{"compound": "cubic RuSr₂H₆", "space_group": "Fm-3m", "system": "biaxially strained by +1% in the (001) plane", "method": "DFT-PBEsol", "remark": "without LO-TO splitting", "highest zone-center phonon [cm⁻¹]": 1771}
{"compound": "tetragonal Ga₂AgLiTe₄", "space_group": "I-4", "system": "uniaxial strain ∥ [110]: +2.4%", "method": "DFT-HSE06", "remark": "without LO-TO splitting", "highest zone-center phonon [cm⁻¹]": 303}
{"compound": "HfVAl2", "space_group": "I4/mmm", "method": "DFT-r2SCAN", "remark": "without LO-TO splitting", "highest zone-center phonon [cm⁻¹]": 323}
{"compound": "rutile-type ZrO₂", "space_group": "P4₂/mnm", "system": "P = 8 GPa", "experiment": "ZrO2 (monoclinic, P21/c) at ambient pressure: highest zone-centre phonon = 753 cm⁻¹ (powder, Raman spectroscopy)", "method": "DFT-r2SCAN", "remark": "without LO-TO splitting", "highest zone-center phonon [cm⁻¹]": 820}
{"compound": "orthorhombic Tl₂H₂I₃Br", "space_group": "Fmm2", "system": "biaxially strained by -0.5% in the (001) plane", "method": "DFT-r2SCAN", "remark": "without LO-TO splitting", "highest zone-center phonon [cm⁻¹]": 1245}
{"compound": "rhombohedral SrGeS₂", "space_group": "R-3m", "method": "DFT-PBEsol", "remark": "without LO-TO splitting", "highest zone-center phonon [cm⁻¹]": 252}
{"compound": "trigonal Al₂Ga₂N₃As", "space_group": "P3m1", "system": "biaxially strained by +3% in the (0001) plane", "method": "DFT-PBEsol", "remark": "without LO-TO splitting", "highest zone-center phonon [cm⁻¹]": 681}
{"compound": "hexagonal Rh₅Ta", "space_group": "P-62m", "method": "DFT-PBEsol", "remark": "without LO-TO splitting", "highest zone-center phonon [cm⁻¹]": 240}
{"compound": "tetragonal ZnMgO₂", "space_group": "P4/mmm", "system": "uniaxial strain ∥ [110]: +1.5%", "method": "DFT-PBEsol", "remark": "without LO-TO splitting", "highest zone-center phonon [cm⁻¹]": 504}
{"compound": "VMo6", "space_group": "R-3m", "method": "DFT-PBEsol", "remark": "without LO-TO splitting", "highest zone-center phonon [cm⁻¹]": 262}
{"compound": "cubic CoMnZrGe", "space_group": "F-43m", "method": "SevenNet-0 (machine-learned potential)", "remark": "without LO-TO splitting", "highest zone-center phonon [cm⁻¹]": 202}
{"compound": "TaPt3Zn2", "space_group": "P4/mmm", "system": "on the lattice of VPt3Zn2", "method": "DFT-HSE06", "remark": "without LO-TO splitting", "highest zone-center phonon [cm⁻¹]": 232}
{"compound": "tetragonal MnFr₂I₂Cl₄", "space_group": "I4/mmm", "method": "DFT-PBEsol", "remark": "without LO-TO splitting", "highest zone-center phonon [cm⁻¹]": 340}
{"compound": "trigonal Ti₂CrSiC₄", "space_group": "P3m1", "method": "DFT-PBEsol", "remark": "without LO-TO splitting", "highest zone-center phonon [cm⁻¹]": 756}
{"compound": "tetragonal Mg₂SiO₄", "space_group": "I-42d", "experiment": "Mg2SiO4 (Fd-3m): highest zone-centre phonon = 834 cm⁻¹ (Raman)", "method": "DFT-r2SCAN", "remark": "without LO-TO splitting", "highest zone-center phonon [cm⁻¹]": 948}
{"compound": "SC16 GaAs", "system": "biaxially strained by +1.5% in the (111) plane", "experiment": "unstrained GaAs (F-43m): highest zone-centre phonon = 269.1 cm⁻¹ (polycrystal, 295 K, micro-Raman)", "method": "GFN1-xTB (tight binding)", "remark": "without LO-TO splitting", "highest zone-center phonon [cm⁻¹]": 229}
{"compound": "orthorhombic Rb₃FrI₄", "space_group": "Cmmm", "system": "in the FrK₃I₄ lattice", "method": "r²SCAN+D3(BJ)-ATM", "remark": "without LO-TO splitting", "highest zone-center phonon [cm⁻¹]": 102}
{"compound": "monoclinic TiMo₂HfN₂", "space_group": "Pm", "method": "DFT-PBEsol", "remark": "without LO-TO splitting", "highest zone-center phonon [cm⁻¹]": 614}
{"compound": "monoclinic Sc₃Se₂S₂", "space_group": "C2/m", "system": "biaxially strained by +1% in the (001) plane", "method": "DFT-PBEsol", "remark": "without LO-TO splitting", "highest zone-center phonon [cm⁻¹]": 314}
{"compound": "hexagonal Ge₃C", "space_group": "P6₃mc", "method": "PET-MAD-S 1.6 (machine-learned potential)", "remark": "without LO-TO splitting", "highest zone-center phonon [cm⁻¹]": 638}
{"compound": "tetragonal AlLiI₄", "space_group": "I-4", "method": "DFT-r2SCAN", "remark": "without LO-TO splitting", "highest zone-center phonon [cm⁻¹]": 335}
{"compound": "trigonal TlMgO₆I", "space_group": "P312", "system": "P = 4 GPa", "method": "DFT-PBEsol", "remark": "without LO-TO splitting", "highest zone-center phonon [cm⁻¹]": 703}
{"compound": "cubic PtRu₃", "space_group": "Pm-3m", "system": "in the Fe₃Pt lattice", "method": "DFT-HSE06", "remark": "without LO-TO splitting", "highest zone-center phonon [cm⁻¹]": 200}
{"compound": "CaTi2O4-type Al₂MgO₄", "experiment": "Al2MgO4 (cubic spinel, Fd-3m): highest zone-centre phonon = 782 cm⁻¹ (single crystal, Raman spectroscopy)", "method": "r²SCAN+D4", "remark": "without LO-TO splitting", "highest zone-center phonon [cm⁻¹]": 814}
{"compound": "monoclinic SnGeSeTe", "space_group": "P2₁/m", "system": "uniaxial strain ∥ [010]: +2%", "method": "DFT (LDA)", "remark": "without LO-TO splitting", "highest zone-center phonon [cm⁻¹]": 198}
{"compound": "cubic V₄MoSc", "space_group": "F-43m", "method": "DFT-HSE06", "remark": "without LO-TO splitting", "highest zone-center phonon [cm⁻¹]": 285}
{"compound": "tetragonal MnCuAs", "space_group": "P4/nmm", "method": "DFT-PBEsol", "remark": "not the ground state; without LO-TO splitting", "highest zone-center phonon [cm⁻¹]": 254}
{"compound": "tetragonal MnCu₄Se₄", "space_group": "I-42m", "system": "P = 16 GPa", "method": "PET-OMat-S (machine-learned potential)", "remark": "without LO-TO splitting", "highest zone-center phonon [cm⁻¹]": 303}
{"compound": "tetragonal CuKO", "space_group": "I4/mmm", "system": "biaxially strained by +1.5% in the (001) plane", "method": "DFT-r2SCAN", "remark": "without LO-TO splitting", "highest zone-center phonon [cm⁻¹]": 595}
{"compound": "orthorhombic Cd₅MgS₆", "space_group": "C222", "method": "DFT-r2SCAN", "remark": "without LO-TO splitting", "highest zone-center phonon [cm⁻¹]": 346}
{"compound": "tetragonal GaMn₄C", "space_group": "I422", "method": "DFT-HSE06", "remark": "not the ground state; doubtful; without LO-TO splitting", "highest zone-center phonon [cm⁻¹]": 567}
{"compound": "CdZn4Te5", "space_group": "P3m1", "system": "-1% biaxial strain in the (0001) plane", "method": "DFT-r2SCAN", "remark": "without LO-TO splitting", "highest zone-center phonon [cm⁻¹]": 202}